{"formula": "NbWMo2Te8", "sg": "P-6m2", "xc": "DFT-PBE", "remark": "doubtful: it includes the strain energy of another functional's geometry", "heat of formation [eV per atom]": -0.3}
{"formula": "chlorargyrite (AgCl)", "experiment": "volume 21.33 Å³/atom (diffraction)", "xc": "DFT-r2SCAN", "cell volume per atom [Å^3/atom]": 21}